We ran r²SCAN on Pb4KCs3 (#63) and found that its volume is 49.1 Å³ per atom. When PaPtNa2O6 (#148) is calculated with r²SCAN, the volume is 13.0 Å³ per atom. We ran r2SCAN+rVV10 on NbPbRbS4 (#11) and found that its volume is 29.1 Å³ per atom. When La3PbO6 (#148) is calculated with r²SCAN, the volume is 18.0 Å³ per atom. We ran r²SCAN on PtNi4La2As3 (#115) and found that its volume is 17.1 Å³ per atom. We ran r2SCAN+rVV10 on NaAsI4 (C2/c) and found that its volume is 36.9 Å³ per atom. When Pd3GdAs2 (#12) is calculated with r²SCAN, the volume is 17.9 Å³ per atom. We ran r²SCAN on Cr8Fe3CuS16 (#160) and found that its volume is 17.5 Å³ per atom. We ran r²SCAN on Zr4Ru2Rh (R-3m) and found that its volume is 19.3 Å³ per atom. When InCu2Pt6 (#136) is calculated with r²SCAN, the volume is 15.0 Å³ per atom. When La5AgS8 (I-4) is calculated with r²SCAN, the volume is 23.8 Å³ per atom. We ran r²SCAN on AuZr4C2 (#63) and found that its volume is 16.8 Å³ per atom. We ran r²SCAN on Ga2AuBaSi (#44) and found that its volume is 21.8 Å³ per atom. We ran r²SCAN on IrRhAsO6 (#163) and found that its volume is 10.1 Å³ per atom. When BaYAlS4 (P21/m) is calculated with r2SCAN+rVV10, the volume is 24.5 Å³ per atom. We ran r2SCAN+rVV10 on InNa2SbCl6 (#146) and found that its volume is 27.8 Å³ per atom. When Al2Au8Cu (#2) is calculated with r²SCAN, the volume is 17.0 Å³ per atom. When SnPd6Li5 (#65) is calculated with r²SCAN, the volume is 13.8 Å³ per atom. We ran r²SCAN on Al7Ca6O16F (#122) and found that its volume is 14.2 Å³ per atom. We ran r²SCAN on Fe13Pr6Ge (#140) and found that its volume is 19.2 Å³ per atom. When TaNb14V (P4/mmm) is calculated with r²SCAN, the volume is 17.9 Å³ per atom. When LaNiIn (Pnma) is calculated with r²SCAN, the volume is 22.2 Å³ per atom. When Pt3Pd2Mg2 (#12) is calculated with r²SCAN, the volume is 15.4 Å³ per atom. We ran r2SCAN+rVV10 on SnNa8Sb4 (#227) and found that its volume is 30.6 Å³ per atom. Experiment gives SnNa8Sb4 (Fd-3m) a volume of 31.27 Å³/atom (diffraction). When AlCu2Pd3 (#65) is calculated with r²SCAN, the volume is 13.4 Å³ per atom. When Zn8Au3 (#12) is calculated with r²SCAN, the volume is 14.8 Å³ per atom. We ran r²SCAN on Bi2Sn2Sc5 (#64) and found that its volume is 24.8 Å³ per atom. When CuPd2Zr3 (#123) is calculated with r²SCAN, the volume is 18.1 Å³ per atom. We ran r2SCAN+rVV10 on CuBiCsCl6 (#5) and found that its volume is 32.9 Å³ per atom. When SnAuCa (#44) is calculated with r²SCAN, the volume is 24.0 Å³ per atom. Measurements on SnAuCa (Pnma) find a volume of 23.54 Å³/atom (diffraction). When NZP-type KZr2P3O12 is calculated with r²SCAN, the volume is 14.8 Å³ per atom. Measurements on it find a volume of 14.53 Å³/atom (diffraction). We ran r²SCAN on BiGa2Pd8 (#12) and found that its volume is 15.9 Å³ per atom.